Volume, by material and method

Li2C6H2O4·2H2O (C2/m). Calculations give 8.72 Å³/atom with r²SCAN+rVV10 and 8.97 Å³/atom with DFT-r2SCAN. In the lab it is 9.07 Å³/atom (273 K, diffraction) and 9.11 Å³/atom (293 K, diffraction).

Ce2Co7B3 (P6/mmm). Calculations give 11.66 Å³/atom with DFT-r2SCAN. Experiment gives 11.88 Å³/atom (diffraction).

C6H8MnN2O4S (Cmcm). Calculations give 8.99 Å³/atom with r²SCAN+rVV10. Measurements give 9.43 Å³/atom (293 K, diffraction).

trirutile LiFe2F6 (P42nm). Calculations give 11.23 Å³/atom with r²SCAN+U. Experiment gives 11.34 Å³/atom (diffraction).

C2H7IN6 (Pna21). Calculations give 11.85 Å³/atom with r²SCAN+rVV10. Measurements give 12.54 Å³/atom (200 K, diffraction).

B2 PdCu (Pm-3m). Calculations give 13.52 Å³/atom with DFT-HSE06, 12.63 Å³/atom with DFT (LDA), 12.99 Å³/atom with MS1, 12.99 Å³/atom with DFT-PBEsol and 13.23 Å³/atom with DFT-r2SCAN. In the lab it is 13.34 Å³/atom (diffraction).

K2ZnCl4 (Pnma). Calculations give 27.43 Å³/atom with r²SCAN+rVV10. Measurements give 27.97 Å³/atom (diffraction).

Li2SrSnS4 (I-42m). Calculations give 21.63 Å³/atom with DFT-PBEsol, 22.03 Å³/atom with r²SCAN+rVV10, 21.88 Å³/atom with PBE+D3(BJ), 22.41 Å³/atom with DFT-r2SCAN and 22.76 Å³/atom with DFT-PBE. Experiment gives 21.94 Å³/atom (296 K, diffraction).